Calculated properties

CsKMg₂Sb₂ in P4mm, neutral cesium self-interstitial (Csᵢ), supercell size: 24 atoms
functional: HSE06 hybrid DFT
theoretical widest DOS gap near the Fermi level EF: 1.408 eV
theoretical energy gap between occupied and unoccupied states: 0.000 eV

Cd2HgTe3 in P-4m2, neutral Te vacancy (site 2 of 3), 24-atom cell
functional: M06-HF
theoretical widest DOS gap near the Fermi level EF: 6.094 eV
theoretical energy gap between occupied and unoccupied states: 6.094 eV

As₂BGa in P3m1
functional: BLYP
theoretical widest DOS gap near the Fermi level EF: 0.210 eV
theoretical energy gap between occupied and unoccupied states: 0.210 eV

LiScAs2O7 in C2, neutral O vacancy (site 2 of 4), 33-atom cell
functional: ωB97X
theoretical widest DOS gap near the Fermi level EF: 10.05 eV
theoretical energy gap between occupied and unoccupied states: 10.05 eV

CdMgS₂ in P-4m2, neutral sulfur vacancy defect (VS), supercell size: 32 atoms
functional: HSE06 hybrid DFT
theoretical widest DOS gap near the Fermi level EF: 2.873 eV
theoretical energy gap between occupied and unoccupied states: 2.873 eV

MgCd2HgTe4 in I-4, P substituting for Te, 1 in 16
functional: HSE06 hybrid DFT
remark: doubtful: the cells may be in different spin or electronic states, so their differences needn't come from the stated change
theoretical widest DOS gap near the Fermi level EF: 1.476 eV

K₂O₆SnTe in R3, neutral potassium vacancy defect (VK) (site 2 of 2), supercell size: 40 atoms
functional: HSE06 hybrid DFT
theoretical widest DOS gap near the Fermi level EF: 4.049 eV
theoretical energy gap between occupied and unoccupied states: 0.000 eV
M_tot per cell: 1 μB
largest on-site spin moment: 0.113 μB

Cd₂SeTe₂Zn in P3m1
functional: SCAN0
theoretical widest DOS gap near the Fermi level EF: 1.818 eV
theoretical energy gap between occupied and unoccupied states: 1.818 eV

N₃Sc₂Y in P2₁/m, neutral nitrogen vacancy defect (VN) (next to 5 Sc and 1 Y), supercell size: 24 atoms
functional: DFT-LDA
theoretical widest DOS gap near the Fermi level EF: 0.238 eV
theoretical energy gap between occupied and unoccupied states: 0.000 eV

HgZn5Se6 in P1, Al substituting for Zn (site 1 of 5), 1 in 20
functional: HSE06 hybrid DFT
theoretical widest DOS gap near the Fermi level EF: 1.537 eV
theoretical energy gap between occupied and unoccupied states: 0.000 eV

cinnabar (HgS)
functional: rVV10
theoretical widest DOS gap near the Fermi level EF: 1.104 eV
theoretical energy gap between occupied and unoccupied states: 1.104 eV
experiment: band gap = 2.27 eV (roughly, an optical gap, at an unstated temperature)

Ba₂LaO₆Ta in C2/m, substitutional silver on the tantalum site (AgTa), 1 out of 4
functional: HSE06 hybrid DFT
remark: doubtful
theoretical widest DOS gap near the Fermi level EF: 2.086 eV

Ge₂SSe₇Sn₂ in Pm, substitutional gallium on the germanium site (GaGe) (next to 2 S and 4 Se), 1 out of 4
functional: HSE06+D3(BJ)
theoretical widest DOS gap near the Fermi level EF: 0.285 eV
theoretical energy gap between occupied and unoccupied states: 0.000 eV

stannite Cu₂GeHgS₄ in I-42m, substitutional niobium on the mercury site (NbHg), 1 out of 5
functional: HSE06 hybrid DFT
theoretical widest DOS gap near the Fermi level EF: 0.542 eV
theoretical energy gap between occupied and unoccupied states: 0.542 eV
M_tot per cell: 1 μB
largest on-site spin moment: 0.813 μB
experiment: undoped Cu2GeHgS4 (high-temperature orthorhombic, Pmn21): band gap = 1.6 eV

BaO₈P₂Th in C2/c, neutral phosphorus vacancy defect (VP), supercell size: 48 atoms
functional: r2SCAN meta-GGA
remark: doubtful: the cell isn't fully relaxed
theoretical widest DOS gap near the Fermi level EF: 3.018 eV
theoretical energy gap between occupied and unoccupied states: 0.990 eV

AgKMgSe₂ in Cmme, neutral potassium-on-silver antisite defect (KAg), supercell size: 30 atoms
functional: DD-PBE0
theoretical widest DOS gap near the Fermi level EF: 3.090 eV
theoretical energy gap between occupied and unoccupied states: 3.090 eV